Computed values

r²SCAN run on SnCuZr₆ (No. 200), uniaxial [111] strain of -1% finished: mean atomic volume = 21.1 Å³/atom
r²SCAN run on Pt₃Ta (No. 221) finished: mean atomic volume = 15.7 Å³/atom [observed: Pt3Ta (Pmmn): volume = 15.39 Å³/atom (diffraction)]
HSE run on Mg2GdAg (I4/mmm), at 4.5 GPa finished: mean atomic volume = 20.7 Å³/atom
r²SCAN run on Au₂SrBa₃O (No. 12) finished: mean atomic volume = 32.1 Å³/atom
PET-MAD-S 1.6 (machine-learned potential) run on In₂Au₄SbBi (No. 22) (remark: doubtful: it relaxed to a cell whose proportions differ from the given one's by over 8%) finished: mean atomic volume = 23.6 Å³/atom
GGA-PBEsol run on Mo₂Y₅O₁₂ (No. 12) finished: mean atomic volume = 12.9 Å³/atom [observed: volume = 13.10 Å³/atom (diffraction)]
r²SCAN run on Zn₂HgBeSe₄ (No. 160), uniaxial [0001] strain of +3% finished: mean atomic volume = 23.2 Å³/atom
GGA-PBEsol run on ordered Ta₀.₅Nb₀.₅Pd₃ (No. 11), under 8 GPa finished: mean atomic volume = 14.5 Å³/atom
PET-OMat-S (machine-learned potential) run on PbCu₂Te₃ (No. 44) finished: mean atomic volume = 30.3 Å³/atom
GGA-PBEsol run on Mo₄Ta₂C₃ (No. 12) finished: mean atomic volume = 12.7 Å³/atom
MS0 run on CrO (chromous oxide) (No. 131) (remark: not the ground state) finished: mean atomic volume = 11.7 Å³/atom
r²SCAN run on VMo4Sn (Cmmm), at 1.5 GPa finished: mean atomic volume = 15.9 Å³/atom
MACE-MPA-0 (machine-learned potential) run on CrZr₂HfC₄ (No. 1), ordered variant in Cm finished: mean atomic volume = 11.8 Å³/atom
r²SCAN run on TaScSr₂O₆ (No. 123), uniaxial [001] strain of +1% finished: mean atomic volume = 13.5 Å³/atom
SCAN+rVV10 run on YWP3 (Cmcm) finished: mean atomic volume = 27.6 Å³/atom
HSE run on Cs3FeO4 (I4/mmm) finished: mean atomic volume = 23.4 Å³/atom
HSE run on Co₂LiIO₆ (No. 146) finished: mean atomic volume = 9.7 Å³/atom
HSE run on CdPt₅Si (No. 123) finished: mean atomic volume = 15.8 Å³/atom
LDA run on HfSe₂ (hafnium(IV) selenide) (No. 205) finished: mean atomic volume = 22.6 Å³/atom
PET-OMat-S (machine-learned potential) run on Ni₅USi₃ (No. 123) finished: mean atomic volume = 13.0 Å³/atom
GGA-PBEsol run on ScAuSnS3 (Cmcm) finished: mean atomic volume = 21.6 Å³/atom
rev-vdW-DF2 run on ordered Sn₀.₃₇₅Si₀.₆₂₅C (No. 156), under 1 GPa finished: mean atomic volume = 13.1 Å³/atom
MACE-MPA-0 (machine-learned potential) run on GaNaCl₃Br (No. 9) (remark: doubtful: it relaxed to a cell whose proportions differ from the given one's by over 8%) finished: mean atomic volume = 34.2 Å³/atom
GGA-PBEsol run on GaMn₂Ta (No. 123), under biaxial strain of +2.4% in the (001) plane finished: mean atomic volume = 13.3 Å³/atom